Compound; Symmetry; Case; Theory; Remark; Result; expt.
orthorhombic GeS; Pnma; sheet, 2 layers; rev-vdW-DF2; -; "mean nearest-neighbour (NN) spacing 2.435 angstrom; thickness between the outermost atoms 7.905 angstrom; average layer-to-layer distance 5.287 angstrom"; -
Mo₆PtAl; Pm3̄; -; GGA-PBEsol; -; a-axis lattice constant 4.936 angstrom; -
Sn3S5Se; Cm; sheet, 2 layers; PBE+D3(BJ); doubtful; electron affinity (EA) 5.12 eV; -
ordered Hf₀.₅Zr₀.₅N; P1̄; P on the N site (P_N) (next to 4 Hf and 2 Zr), substitution level 1/16; PET-OMat-S (machine-learned potential); -; substitutional energy 3.08 eV; -
Ag₃Cr₃Se₂STe₃; Cm; -; HSEsol; -; net magnetic moment μ 0.75 μB per atom; -
WMo2TiSe8; P-6m2; neutral Mo vacancy, 36-atom cell; GGA-PBE; -; mean density of states in a window of roughly ±0.4 eV centred on E_F 0.428 states/eV per atom; -
Ta2W2TiC5; I4/mmm; (110) surface, 8.8 Å film; GGA-PBEsol; -; "mean nearest-neighbour (NN) spacing 2.086 angstrom; film thickness t from the outermost nuclear positions 6.749 angstrom; closest atom–atom distance 1.983 angstrom"; -
NbGeCSi; P3m1; (11-20) surface, 5.5 Å film; GGA-PBEsol; -; work function 3.97 eV; -
(001) BaAg₂SnSe₄ surface; I222; 12.9 Å thick film; GGA-PBE; -; electron affinity (EA) 4.21 eV; -
ordered In₀.₃₇₅Ga₀.₆₂₅N; P3m1; Cd on the Ga site (Cd_Ga) (site 3 of 5), substitution level 1/15; LDA; -; "calculated largest gap near E_F 0.252 eV; calculated HOMO-LUMO gap 0.000 eV"; -
ordered CdS₀.₅Se₀.₅; P4̄m2; neutral S-site vacancy (V_S), +3% biaxial strain in the (001) plane, 32-atom supercell; HSE06@PBE; -; "calculated largest gap near E_F 1.994 eV; calculated HOMO-LUMO gap 1.994 eV"; -
ordered MoAs₀.₅P₀.₅; Pmc2₁; -; PET-OMat-S (machine-learned potential); -; "Hill shear modulus 82.40 GPa; E_VRH 213.4 GPa"; -
(111) L12 Ag₃Mg surface; Pm3̄m; 9.6 Å thick film; PBE+D3(BJ); doubtful: it includes the strain energy of another functional's geometry; γ_surf 1.31 J/m2; -
sudburyite (PdSb); P6₃/mmc; neutral Pd-site vacancy (V_Pd), 32-atom supercell, Sb-rich conditions; r²SCAN; doubtful: it includes the strain energy of another functional's geometry; E_form 0.06 eV; -
r-BN; R3m; sheet, 2 layers; rev-vdW-DF2; doubtful; electron affinity (EA) 1.44 eV; BN (cubic, F-43m): electron affinity = -0.3 eV
(001) NiCu₅ surface; P2/m; 18.7 Å thick film; GGA-PBE; -; "mean nearest-neighbour (NN) spacing 2.529 angstrom; film thickness t from the outermost nuclear positions 16.65 angstrom; closest atom–atom distance 2.513 angstrom"; -
Ge₅Si₇; P3m1; -; r²SCAN; -; "calculated largest gap near E_F 0.423 eV; calculated HOMO-LUMO gap 0.423 eV"; -
hexagonal BaI₂; -; Te on the I site (Te_I) (11-fold site), 16.7% Te substitution; r²SCAN; -; "total magnetic moment per cell 1 μ_B; maximum site-projected spin moment 0.430 μ_B"; -
LaY₃Al₄O₁₂; Im3̄m; -; GGA-PBE; -; mean atomic volume 10.4 Å^3/atom; -
Hf3S4Se2; C2/m; sheet, 2 layers; PBE+D3(BJ); -; electron affinity (EA) 5.11 eV; -
Y2Bi2Se3Te3; Cm; sheet, 1 layer; MACE-MPA-0+D3(BJ) (machine-learned potential); -; E_form -0.95 eV per atom; -
orthorhombic NiGe; Pnma; (010) surface, 3.5 Å film; GGA-PBE; -; mean density of states in a window of roughly ±0.4 eV centred on E_F 0.652 states/eV per atom; -
Fe; Fm3̄m; -; MEAM (force field); -; incompressibility 172 GPa; Fe (Im-3m): bulk modulus = 160 GPa (approximate value)
orthorhombic Cu2GeSe3; Imm2; (010) surface, 11.9 Å film; LDA; doubtful; mean density of states in a window of roughly ±0.2 eV centred on E_F 0.170 states/eV per atom; -
HfSn₂S₆; R3̄; two-dimensional crystal, 2L; PET-OMat-S+D3(BJ) (machine-learned potential); -; cleavage energy 0.35 J/m2; -
(010) Ta₂O₅ surface; Pmmn; 19.5 Å thick film; HSE06@PBE; -; calculated VBM–CBM gap 2.79 eV; bulk Ta2O5 (Amm2): band gap = 4.0 eV (powder, diffuse reflectance)
LiCr3O8; Pnnm; neutral O interstitial, 48-atom cell; r2SCAN+rVV10; not the ground state; "calculated largest gap near E_F 1.284 eV; calculated HOMO-LUMO gap 1.284 eV"; -
2H-AlN; -; -; GGA-PBE; -; "a-axis lattice constant 3.129 angstrom; unit-cell edge length c 5.017 angstrom"; a = 3.111, c = 4.978 Å
Nb2C; Pnma; neutral B interstitial, 24-atom cell, C-rich; MACE-MPA-0 (machine-learned potential); -; E_form -0.52 eV; -
(001) scheelite-type CaMoO₄ surface; -; 8.5 Å thick film; GGA-PBE; doubtful: it includes the strain energy of another functional's geometry; γ_surf 0.42 J/m2; -
BeZnTa₆Ga₂; Amm2; -; PET-OMat-S (machine-learned potential); -; mean atomic volume 16.1 Å^3/atom; -
(100) PbCdSe₂ surface; Pmn2₁; 8.1 Å thick film; r²SCAN; -; valence band maximum below the vacuum level 5.41 eV; -